TaBiBa2O6 (Pmm2, orthorhombic) by DFT-PBEsol → lattice parameter along the a axis 4.050 Å, cell length b 7.961 Å, lattice parameter c 5.385 Å, ρ_calc 7.274 g/cm3, average nearest-neighbor distance 2.124 Å
HgCd2S2Se (P3m1, trigonal), (0001) biaxial strain, ε = +1.6% by PBE+D3(BJ) → lowest optical phonon frequency at Γ (imaginary shown as negative) 19.60 1/cm
zirconium(III) nitride (P63/mmc, hexagonal), (11-20) biaxial strain, ε = -1.5% by DFT (LDA) → lowest optical phonon frequency at Γ (imaginary shown as negative) 191.8 1/cm
LiNa2F3 (P-3m1, trigonal) by DFT-PBE → V/N 11.4 Å³ per atom
SnHf3S8 (P-3m1, trigonal) by rev-vdW-DF2 → hole eff. mass (directional harmonic avg.) 0.782 m0
Ti2SrGeO6 (P4/mmm, tetragonal), in the SrTi2SnO6 lattice by DFT-HSE06 → calculated VBM–CBM gap 3.39 eV
WMoO6 (P4mm), +0.75% biaxial strain in the (001) plane by PET-MAD-S 1.6 (machine-learned potential) → strain energy per atom 1.796 meV atom⁻¹, avg. in-plane stress (+ = tension) 2.732 GPa
NiTiZr2Si4 (Pm, monoclinic), (010) biaxial strain, ε = -2% by PET-OMAD-S (machine-learned potential) → V/N 15.2 Å³ per atom
AlSc2InN4 (P-4m2, tetragonal), ε_biax = +1.5% in the (001) plane, all other strains zero by r2SCAN0 → calculated smallest direct gap 3.834 eV
In8IrEu2 (P4/mmm, tetragonal) by PBE+U → formation enthalpy -0.34 eV atom⁻¹
tetragonal thallium monosulfide (I4/mcm, tetragonal), pressure: 8 GPa by mBJ (remark: doubtful: the gap is so narrow that the bands may be crossed or inverted) → calculated smallest direct gap 1.052 eV [experiment: TlS (TlS II, α-NaFeO2 type, R-3m): optical gap 1.0 eV (298 K, metastable high-pressure phase, measured at ambient pressure; approximate, ±0.1 eV, optical absorption)]
Sc2AsPO8 (I-4m2, tetragonal), (001) biaxial strain, ε = -0.75% by DFT-PBEsol → V/N 11.0 Å³ per atom
CdPbS2 (P3m1, trigonal) by DFT-PBEsol (remark: doubtful) → hole eff. mass (directional harmonic avg.) 0.736 m0
RhCuAs (P-62m, hexagonal) by PET-OMat-S (machine-learned potential) → V/N 14.7 Å³ per atom
ordered Cd0.5Zn0.5O (P3m1, trigonal) by DFT-r2SCAN (remark: doubtful: the gap is so narrow that the bands may be crossed or inverted) → calculated VBM–CBM gap 0.03 eV
diantimony trisulfide (R-3m, rhombohedral) by r2SCAN+rVV10 → V/N 24.3 Å³ per atom [experiment: Sb2S3 (Pnma): volume 24.33 Å³/atom (225 K, diffraction)]